Calculated properties

Co2PtPd [#47], ferromagnetic (001) sheets with alternating magnetization; GGA-PBE; unit cell dimension a 2.706 angstrom; unit cell dimension b 3.668 angstrom; unit-cell edge length c 5.389 angstrom; density ρ 13.02 g cm⁻³; nearest-neighbor distance averaged over all atoms 2.642 angstrom
CuO (cupric oxide), isolated sheet, ΔL/L_0 = +2.4% along the in-plane direction orthogonal to a shortest lattice vector, other dimensions clamped; GGA-PBEsol; nearest-neighbor distance averaged over all atoms 1.932 angstrom; thickness t measured between outermost atomic centres 0.438 angstrom; shortest Cu–X distance (X in the first shell) 1.932 angstrom; distance from copper to the furthest atom in its first coordination sphere 1.969 angstrom
BaCO3 [P63/mmc]; MACE-MPA-0 (machine-learned potential); V/N 14.6 Å^3/atom [experimental value: BaCO3 (Pnma): volume 15.22 Å³/atom (diffraction)]
Ge2Ga2Te5 [#160]; DFT-LDA; V/N 25.8 Å^3/atom
CoIrNi2Si8 [#166], uniaxial strain ∥ [0001]: -2%; r2SCAN meta-GGA; density of electronic states g(E) within roughly 0.4 eV on either side of the Fermi level 0.182 states/eV per atom
alpha-calcium fluoride; r2SCAN meta-GGA (remark: without LO-TO splitting); ω_max(Γ) 327 cm⁻¹ [experimental value: highest zone-centre phonon 320 cm⁻¹ (fluorite, Raman spectroscopy)]
ordered Ba0.5Sr0.5Hf0.5Zr0.5O3 [#216]; GGA-PBEsol; V/N 14.2 Å^3/atom
ordered CdS0.5Te0.5 [#160], uniaxial strain ∥ [1-100]: +3%; PET-MAD-S 1.6+D3(BJ) (machine-learned potential); E_strain 3.416 meV per atom; uniaxial normal stress (compression negative) 1.241 GPa